Within PET-OMat-S (machine-learned potential), NbTiZnIn (P4mm) is found to have a ΔHf of -0.10 eV per atom. BaRu2O6 (P-31m) was studied in hybrid DFT (HSE06), where its ΔHf equals -1.30 eV per atom. Y2In3Ga3Sb8 (P3m1) was studied in SCAN (remark: doubtful: it includes the strain energy of another functional's geometry), where its ΔHf equals -0.25 eV per atom. ordered YSc0.5In0.5N2 (P4/mmm) was studied in hybrid DFT (HSE06), where its ΔHf equals -1.30 eV per atom. LuInNb2O8 (Cm) was studied in SevenNet-0 (machine-learned potential), where its ΔHf equals -2.65 eV per atom. Within DFT (LDA), LuTaN2O (Pmc21) (remark: doubtful: it includes the strain energy of another functional's geometry) is found to have a ΔHf of -2.21 eV per atom. iron platinum (P4/nmm) was studied in PET-OMat-S (machine-learned potential), where its ΔHf equals -0.14 eV per atom. Experimentally, FePt (P4/mmm) has a formation enthalpy of -46 kJ/mol, or -0.2384 eV/atom (high-temperature direct synthesis calorimetry). Within DFT (LDA), TiIrAg2 (P4/mmm) is found to have a ΔHf of -0.10 eV per atom. KCuTe (P63/mmc) was studied in rev-vdW-DF2, where its ΔHf equals -0.61 eV per atom. Within DFT (PBEsol), Ti2IrNi3 (R-3m) is found to have a ΔHf of -0.47 eV per atom. Within DFT (r2SCAN), ordered Mg0.2Zn0.8Se0.2S0.4Te0.4 (Cm) is found to have a ΔHf of -0.89 eV per atom. Within AM05, LaAgAl6 (P4/mmm) (remark: doubtful: it includes the strain energy of another functional's geometry) is found to have a ΔHf of -0.19 eV per atom. Within DFT (PBEsol), SbTe5 (P2/m) is found to have a ΔHf of -0.02 eV per atom. Within DFT (r2SCAN), Ga2Al2As3P (Fmm2) is found to have a ΔHf of -0.56 eV per atom. Within OFR2, TiRuRhAl (P4mm) is found to have a ΔHf of -0.92 eV per atom. Within SevenNet-0 (machine-learned potential), ordered K1.5Na1.5H2F (Cm) is found to have a ΔHf of -0.98 eV per atom. Within DFT (r2SCAN), In3AlGa3SbAs6 (Cm) is found to have a ΔHf of -0.39 eV per atom. Within rVV10, BiInSb2Se6 (Cm) is found to have a ΔHf of -0.34 eV per atom. Within hybrid DFT (HSE06), ordered ZnS0.2Se0.4Te0.4 (I4mm) (remark: doubtful: it includes the strain energy of another functional's geometry) is found to have a ΔHf of -0.46 eV per atom. Mn3Pt2 (P4/mmm) was studied in PET-OMat-S (machine-learned potential) (remark: not the ground state), where its ΔHf equals -0.27 eV per atom. Within DFT (r2SCAN), ordered Mg0.5Cd0.5PtIn (P-4m2) is found to have a ΔHf of -0.57 eV per atom. Within PET-OMAD-S (machine-learned potential), SrLa (P-3m1) is found to have a ΔHf of 0.09 eV per atom. Within PET-OMAD-S+D3(BJ) (machine-learned potential), AgAu3C4N4S4 (Pm) is found to have a ΔHf of 0.41 eV per atom. Within AM05, Ta8Ga (I4/mmm) (remark: doubtful: it includes the strain energy of another functional's geometry) is found to have a ΔHf of -0.04 eV per atom.